Simulation summary

low-temperature monoclinic barium bismuth oxide (#14); DFT (PBEsol); average volume per atom: 16.4 Å³/atom [observed: volume 16.36 Å³/atom (diffraction)]
Ti2Ge (#140); r2SCAN meta-GGA; electronic DOS in a window of about ±0.2 eV centered on the Fermi energy: 0.463 states/eV per atom
SrNbNO2 (Ima2); rMS-RPBEl; computed electronic band gap: 1.82 eV [observed: SrNbNO2 (perovskite): optical gap 1.8 eV]
W3MoCu2Co10 (#123), 5 GPa; DFT (PBEsol); average volume per atom: 11.2 Å³/atom
YAuO2 (#194); DFT (PBEsol); average volume per atom: 16.2 Å³/atom
Ni5Cu2Au2 (#71), (001) biaxial strain, ε = +1%; DFT (PBEsol); unit cell dimension a: 3.638 Å; b-axis lattice constant: 7.806 Å; lattice parameter c: 7.750 Å; theoretical density: 12.29 g/cm^3; ⟨d_NN⟩: 2.481 Å; minimum first-shell distance around Ni: 2.450 Å
C6H10Cl4N4Pt (#2), 1 GPa; r2SCAN+rVV10; CBM effective mass: 2.61 mₑ
NaCa4Ta3O12 (#229); DFT (PBEsol); average volume per atom: 12.8 Å³/atom